Crystal; Symmetry; System; Method; Remark; Result; lab value
rock salt YS; Fm-3m; -; LDA; -; atomic volume 19.9 Å^3/atom; volume = 20.65 Å³/atom (diffraction)
α-Si₃N₄; -; under biaxial strain of +0.5% in the (0001) plane; GFN1-xTB (tight binding); doubtful; harmonic average of the effective mass of holes over crystal directions 2.506 mₑ; -
BaSr₂Ti₃O₉ (barium strontium titanium oxide); P4/mmm; -; r²SCAN+rVV10; -; electron effective mass m* 0.61 mₑ; -
Cs₂AgGaCl₆ (cesium silver gallium chloride); P4/mmm; P = 1 GPa; PET-OMat-S (machine-learned potential); -; atomic volume 27.9 Å^3/atom; -
Sc₄In₃N₇ (scandium indium nitride); C2/m; uniaxial strain ε = +1% along [010]; GGA-PBE; -; atomic volume 12.2 Å^3/atom; -
Ta-W-Nb compound TaW₂Nb₂; I4/mmm; fixed TaW₂Mo₂ cell; GGA-PBE; -; theoretical band gap 0.00 eV; -
C1 Hf1 N1 Zr1; R3m; -2.25% biaxial (0001) strain at constant perpendicular cell length; GGA-PBEsol; -; "average nearest-neighbor distance 2.248 Å; minimum distance from Zr to its nearest neighbors 2.264 Å; largest Zr–ligand distance in the first coordination shell 2.281 Å"; -
TiO₂ (titanium oxide); P3₂21; +2.4% biaxial (11-20) strain at constant perpendicular cell length; r²SCAN; -; theoretical E_g (direct) 3.638 eV; unstrained TiO2 (anatase, I41/amd): smallest direct gap = 3.5 eV
Cl1 I1 In2; Amm2; uniaxial strain ε = -1.5% along [010]; rev-vdW-DF2; doubtful: the result may have an error that comes from the set-up or the analysis; electron effective mass m* 0.25 mₑ; -
Ge3 P8 Si3; C2; -; GGA-PBEsol; -; atomic volume 18.8 Å^3/atom; -
HfZrN₂ (hafnium zirconium nitride); P4/mmm; +2.4% biaxial (001) strain at constant perpendicular cell length; GGA-PBEsol; -; "average nearest-neighbor distance 2.261 Å; minimum distance from N to its nearest neighbors 2.261 Å; largest N–ligand distance in the first coordination shell 2.318 Å"; -
In2 S1 Te1; P2₁/m; -; HSEsol; doubtful: it includes the strain energy of another functional's geometry; relative energy E_rel (reference: Fmmm ordering) -14.41 meV atom⁻¹; -
2H-Ag; -; under biaxial strain of -1.2% in the (10-10) plane; optB88-vdW; -; lowest zone-centre optic mode frequency (negative when imaginary) 67.52 cm^-1; -
tetragonal perovskite BaTiO₃; -; -; r²SCAN; doubtful: it includes the strain energy of another functional's geometry; energy relative to the Pm-3m phase -2.63 meV atom⁻¹; -
PbRuO₃ (lead ruthenium oxide); Pm-3m; -; GGA-PBEsol; doubtful; atomic volume 12.1 Å^3/atom; -
alpha-WSi₂; -; uniaxial strain ε = -2.25% along [100]; optB88-vdW; -; atomic volume 13.6 Å^3/atom; unstrained WSi2 (I4/mmm): volume = 13.48 Å³/atom (diffraction)
CaMg2Sb2; P-3m1; +1% uniaxial strain along [11-20], other dimensions held; GGA-PBE; -; "lowest zone-centre optic mode frequency (negative when imaginary) 73.79 cm^-1; average high-frequency dielectric constant 10.70; direction-averaged n(0) 3.272"; -
Ti4IrCu3; P4/mmm; -; revPBE; -; E_f -0.27 eV atom⁻¹; -
Ag-In compound Ag₃In₄; I4/mmm; -; GGA-PBE; -; D(E) averaged from about 0.2 eV below to about 0.2 eV above E_F 0.322 states/eV per atom; -
Sc₂LaAlO₆ (scandium lanthanum aluminum oxide); R3; -; r²SCAN; -; atomic volume 11.5 Å^3/atom; -
VSnSe4; P2/m; -; optB86b-vdW; -; magnetic moment per atom 0.00 μB per atom; -
Ru-Co-Cu compound Ru₂CoCu; Pmmm; under biaxial strain of +3% in the (001) plane; MACE-MPA-0 (machine-learned potential); -; "energy relative to the unstrained structure 22.73 meV atom⁻¹; ⟨σ_∥⟩ (tension positive) 9.075 GPa"; -
InAs (indium arsenide); -; P = 3 GPa; PET-MAD-S 1.6 (machine-learned potential); -; atomic volume 27.1 Å^3/atom; InAs (F-43m) at ambient pressure: volume = 27.79 Å³/atom (diffraction)
B1 Bi1 Sc3; Pm-3m; -; GGA-PBEsol; -; atomic volume 19.8 Å^3/atom; -
InAgO (indium silver oxide); C2/m; -; GGA-PBE; -; average Ag-site bond length (2 nearest neighbors) 2.143 Å; -
YTiS₃ (yttrium titanium sulfide); Pm-3m; -; PET-OMat-S (machine-learned potential); -; bulk modulus K 93 GPa; -
Nb2C; P-3m1; -; PET-OMat-S (machine-learned potential); -; E_f -0.50 eV atom⁻¹; Nb2C (β): formation enthalpy = -195 kJ/mol, or -0.67359 eV/atom (298.15 K)
CdCl₂ (cadmium chloride); Pnnm; -; HSE06; -; theoretical band gap 4.16 eV; CdCl2 (R-3m): band gap = 6.4 eV (single crystal, near-normal-incidence reflectance)
CdI2-type SnSe₂; -; uniaxial strain ε = -0.75% along [0001]; MACE-MPA-0+D3(BJ) (machine-learned potential); -; "energy relative to the unstrained structure 0.100 meV atom⁻¹; uniaxial stress (tension positive) -0.169 GPa"; -
HfZrC₂ (hafnium zirconium carbide); R-3m; under biaxial strain of +1% in the (0001) plane; GGA-PBEsol; without LO-TO splitting; highest optical phonon frequency at Γ 670 cm^-1; -
MgCd2ZnTe4; Pm; at 3 GPa; r²SCAN; -; "length of lattice vector a 7.704 Å; unit-cell parameter b 4.442 Å; c-axis lattice parameter 7.721 Å; mass per unit volume 5.500 g/cm^3; average nearest-neighbor distance 2.681 Å; minimum distance from Zn to its nearest neighbors 2.617 Å"; -
La₂CoO₄ (lanthanum cobalt oxide); I4/mmm; under biaxial strain of +1% in the (001) plane; GGA-PBEsol; -; magnetic moment per atom 0.24 μB per atom; -